Calculated properties

| formula | space group | system | theory | remark | result | experiment |
|---|---|---|---|---|---|---|
| La2Tl2V3O10 | I4/mmm | - | PBE+U | - | lattice parameter along the a axis 3.952 Å; unit cell dimension c 30.88 Å | - |
| CaMn<sub>3</sub>Sn<sub>4</sub>O<sub>12</sub> | Im-3 | - | PBE+U | - | formation energy per atom -2.16 eV per atom | - |
| In<sub>2</sub>GaSb<sub>3</sub> | Imm2 | - | DFT (PBEsol) | - | volume 32.5 Å³ per atom | - |
| Al2GaInO6 | R3, #146 | - | DFT-LDA | doubtful: it includes the strain energy of another functional's geometry | formation energy per atom -2.64 eV per atom | - |
| 2H-BaMnO<sub>3</sub> | P6<sub>3</sub>/mmc | - | DFT (PBE) | not the ground state | volume 14.1 Å³ per atom | volume 13.54 Å³/atom (diffraction) |
| B20 FeSi | - | - | MACE-MPA-0 (machine-learned potential) | - | volume 10.7 Å³ per atom | - |
| WMo<sub>3</sub>Te<sub>8</sub> | P-6m2 | - | rev-vdW-DF2 | doubtful | harmonic average of the effective mass of holes over crystal directions 1.654 m₀ | - |
| PdNi<sub>7</sub>Ge<sub>7</sub>Si | Pm | (001) plane strained biaxially by -0.8% | DFT (PBEsol) | - | calculated energy gap 0.00 eV | - |
| Li<sub>4</sub>Cu<sub>2</sub>GeSb | P-4m2 | (100) plane strained biaxially by +1.2% | MACE-MPA-0 (machine-learned potential) | - | E<sub>strained</sub> − E<sub>unstrained</sub> 1.783 meV/atom; mean in-plane normal stress in the tension-positive convention 1.585 GPa | - |
| Mg<sub>2</sub>SSe | P-4m2 | (001) plane strained biaxially by +3.6% | PET-OMat-S (machine-learned potential) | - | E<sub>strained</sub> − E<sub>unstrained</sub> 8.700 meV/atom; mean in-plane normal stress in the tension-positive convention 1.513 GPa | - |
| AlTaO<sub>4</sub> | Cmc2<sub>1</sub> | - | DFT (PBE) | doubtful | electron effective mass 2.09 m₀ | - |
| La<sub>2</sub>FeAlO<sub>6</sub> | Fm-3m | - | MACE-MPA-0 (machine-learned potential) | without LO-TO splitting | top zone-centre optical mode 541 cm-1 | - |
| MnVO<sub>3</sub> | R3c | - | LAK | doubtful: it includes the strain energy of another functional's geometry | formation energy per atom -2.47 eV per atom | - |
| MnCoTi<sub>2</sub>O<sub>6</sub> | R3 | - | MACE-MPA-0 (machine-learned potential) | not the ground state | bulk elastic modulus 147 GPa | - |
| gray antimony (Sb) | - | (0001) plane strained biaxially by +1% | r²SCAN+D4 | doubtful: the k-mesh, or the interpolation on it, may be too coarse | average DOS within approximately ±0.2 eV of the Fermi level 0.065 states/eV per atom | - |
| CrOCl | - | nanosheet, isotropic in-plane strain of +2.4% | r2SCAN meta-GGA | - | electron affinity χ 4.84 eV | - |